Calculated properties

## Pt2Zn4AlSi (P-6m2)
PBEsol results
cell volume per atom: 15 Å^3/atom

## β-TeO2 (Pbca, No. 61), (001) biaxial strain, ε = -4.5%
r²SCAN+D3(BJ) results
remark: doubtful: two programs disagree under rev-vdW-DF2
strain energy: 18.37 meV atom⁻¹

## C4H5N3O2 (P1, No. 1), P = 2 GPa
r2SCAN results
theoretical bandgap energy: 2.3 eV

## MgBi2O6 (magnesium bismuth oxide) (P42/mnm, No. 136), [110] axis strained uniaxially by +3%
r2SCAN results
remark: doubtful
longest O–neighbour distance in the first coordination sphere: 2.163 angstrom

## GeSe2 (I-42d, No. 122), (001) biaxial strain, ε = +1.6%
TASK results
hole effective mass m_h* harmonically averaged over directions: 0.670 m₀

## intermetallic Ni3Au4 (I4/mmm, No. 139), [100] axis strained uniaxially by -2.4%
PBEsol results
cell volume per atom: 14 Å^3/atom

## Ta5CoRu5Pt (Imm2)
PBEsol results
cell volume per atom: 15 Å^3/atom

## HgMn2Zn2STe4 (P1, No. 1)
SevenNet-0 (machine-learned potential) results
lowest Γ-point phonon frequency excluding acoustic modes (imaginary reported as negative): 27.13 cm-1

## BeCd5Te6 (beryllium cadmium telluride) (P3m1, No. 156)
HSE06 results
formation enthalpy: -0.5 eV per atom

## intermetallic Hf3Zr3FeBi2 (P-62m, No. 189)
r2SCAN results
theoretical bandgap energy: 0.0 eV

## tetragonal GeS2 (I-42d, No. 122)
evGW0@r²SCAN results
theoretical bandgap energy: 4.2 eV
experiment: GeS2 (amorphous, glass): optical gap 3.2 eV (approximate)

## Ru2Hf2C3 (ruthenium hafnium carbide) (C2/m, No. 12), [001] axis strained uniaxially by +2.25%
r2SCAN results
electronic DOS in a window of about ±0.2 eV centered on the Fermi energy: 0.508 states/eV per atom
strain energy: 5.528 meV atom⁻¹
tension-positive uniaxial stress: 6.268 GPa

## HP-clinoenstatite MgSiO3, biaxially strained by +2% in the (100) plane, cell otherwise fixed
revTPSS results
median optical excitation energy: 12.39 eV

## CsRb3P2Br10 (Pmm2), at 1.5 GPa
r2SCAN results
hole effective mass m_h* harmonically averaged over directions: 1.499 m₀

## YTi2BiO6 (yttrium titanium bismuth oxide) (I4mm, No. 107)
PET-OMat-S (machine-learned potential) results
Hill shear modulus: 12.78 GPa
E_VRH: 36.57 GPa
C11: 127.9 GPa
C12: 60.81 GPa
C13: 80.05 GPa
C33: 99.74 GPa

## CuNbO3 (copper niobium oxide) (C2/m, No. 12), +4.5% [100] uniaxial strain, lateral dimensions fixed
r2SCAN results
theoretical bandgap energy: 1.2 eV
experiment: unstrained CuNbO3 (C2/m): band gap 1.89 eV (powder, diffuse reflectance)

## intermetallic Ag8Pb (I4/mmm, No. 139), fixed Ag8Ga cell
r2SCAN results
electronic DOS in a window of about ±0.2 eV centered on the Fermi energy: 0.220 states/eV per atom

## ordered Sn0.5Si3Ge2.5C (R3m, No. 160), P = 6 GPa
r2SCAN results
cell volume per atom: 18 Å^3/atom

## Ti2ZnO (Cmcm)
SevenNet-l3i5 (machine-learned potential) results
lowest Γ-point phonon frequency excluding acoustic modes (imaginary reported as negative): -54.49 cm-1

## MoCo3Si4 (R3), -1% biaxial strain in the (0001) plane
PET-OMat-S (machine-learned potential) results
cell volume per atom: 12 Å^3/atom

## intermetallic LiZrRhPb (F-43m, No. 216)
r2SCAN results
cell volume per atom: 17 Å^3/atom

## TiTaCr2C4 (R-3m)
PET-OMat-S (machine-learned potential) results
remark: without LO-TO splitting
highest-frequency Γ mode without LO–TO splitting: 654 cm-1

## YGaO3 (Imma)
r2SCAN results
θ_D from elastic constants: 514.2 K

## C10H15N3O8 (P1, No. 1)
rVV10 results
cell volume per atom: 9 Å^3/atom
experiment: volume 8.78 Å³/atom (291 K, diffraction)

## ordered Ga1.5Al1.5P2N (P3m1, No. 156), biaxially strained by -3.6% in the (11-20) plane, cell otherwise fixed
PBEsol results
strain energy: 38.28 meV atom⁻¹
average of the two in-plane principal stresses (tension taken as positive): -10.89 GPa

## ordered Sn0.5Si0.5Pb6 (R3m, No. 160)
PBEsol results
electronic DOS in a window of about ±0.4 eV centered on the Fermi energy: 0.299 states/eV per atom

## intermetallic FeNi9Cu2 (P4/mmm, No. 123)
LDA results
electronic DOS in a window of about ±0.4 eV centered on the Fermi energy: 1.226 states/eV per atom
spin polarisation in the vicinity of the Fermi level: -50.69 %
largest local spin magnetic moment μ_spin: 2.710 μB

## Ga3As2Sb (Immm, No. 71)
SCAN+rVV10 results
remark: doubtful: it includes the strain energy of another functional's geometry
formation enthalpy: 0.0 eV per atom

## intermetallic UCu2 (Cmcm, No. 63)
rVV10 results
electronic DOS in a window of about ±0.2 eV centered on the Fermi energy: 1.617 states/eV per atom
spin polarisation in the vicinity of the Fermi level: 43.51 %
largest local spin magnetic moment μ_spin: 1.874 μB

## C8H6N2O2Te4 (P-1, No. 2), (010) biaxial strain, ε = -3%
r²SCAN-L results
electronic DOS in a window of about ±0.4 eV centered on the Fermi energy: 0.092 states/eV per atom

## intermetallic CrRh4NiAl2 (P4/mmm, No. 123), fixed CrRh4NiGa2 cell
PBEsol results
largest local spin magnetic moment μ_spin: 2.232 μB

## RbNiO6I (P312, No. 149)
PBEsol+U results
bulk modulus B_0: 59 GPa